First-principles data

SC16 gallium(III) arsenide by DFT (LDA) -> bulk modulus B 74 GPa; vs measured: GaAs (F-43m): bulk modulus = 75.3 GPa (293 K)
rhombohedral HfMnO3 (#161), (0001) in-plane biaxial strain of +1.5% by DFT (PBE) -> strain along the (0001) plane normal -1.518 %
Ba2LaNbO6 (C2/m), -1.6% biaxial strain in the (010) plane by AM05 -> hole eff. mass (directional harmonic avg.) 1.528 m₀
trigonal GaIn3Se3S (#156), (0001) in-plane biaxial strain of -2.4% by PET-OMAD-S+D3(BJ) (machine-learned potential) -> volume per atom 25 Å^3/atom
SnSi2 (I-4m2), -0.8% biaxial strain in the (110) plane by DFT (r2SCAN) (remark: without LO-TO splitting) -> highest-frequency Γ mode without LO–TO splitting 447 cm^-1
tetragonal Cu2CaSi2 (#139) by LAK -> average DOS within approximately ±0.2 eV of the Fermi level 0.295 states/eV per atom
MgCuO2 (Pmc21) by PET-OMat-S (machine-learned potential) -> volume per atom 12 Å^3/atom
B4AlNAs4 (R3m) by DFT (PBEsol) (remark: doubtful) -> static dielectric constant κ 11
LiBeP (P4/nmm), +1.5% biaxial strain in the (001) plane, other dimensions held by DFT (r2SCAN) -> elastic strain energy 3.260 meV/atom, direction-averaged in-plane stress σip (positive for tension) 2.839 GPa
TaMoS4 (P-3m1), +1.6% biaxial strain in the (10-10) plane, other dimensions held by PBE+D3(BJ) -> mean nearest-neighbour distance 2.433 Å, shortest Mo–neighbor distance in the first coordination shell 2.416 Å, d_max from Mo to its first coordination shell 2.429 Å
tetragonal TiZrSr2O6 (#123) by hybrid DFT (HSE06) -> calculated minimum direct band gap 3.640 eV
β-silicon nitride, [0001] axis strained uniaxially by +0.75% by PBE+D3 -> hole eff. mass (directional harmonic avg.) 0.969 m₀
hexagonal H4NF (#186), biaxially strained by +1% in the (0001) plane, cell otherwise fixed by HSE06@PBE -> calculated minimum direct band gap 8.434 eV
BiAgCl4, 2D form, uniaxial Δa/a0 = +4% at fixed transverse dimensions, with a the shortest lattice vector by DFT (PBEsol) -> VBM depth below vacuum 6.3 eV
NbN (P63mc) by r2SCAN+SOC -> average DOS within approximately ±0.2 eV of the Fermi level 0.263 states/eV per atom, average Fermi velocity 3.290 10⁵ m/s
tetragonal CdTeMoO6 (#113) by PBE+D3(BJ) -> volume per atom 14 Å^3/atom; vs measured: volume = 14.07 Å³/atom (293 K, diffraction)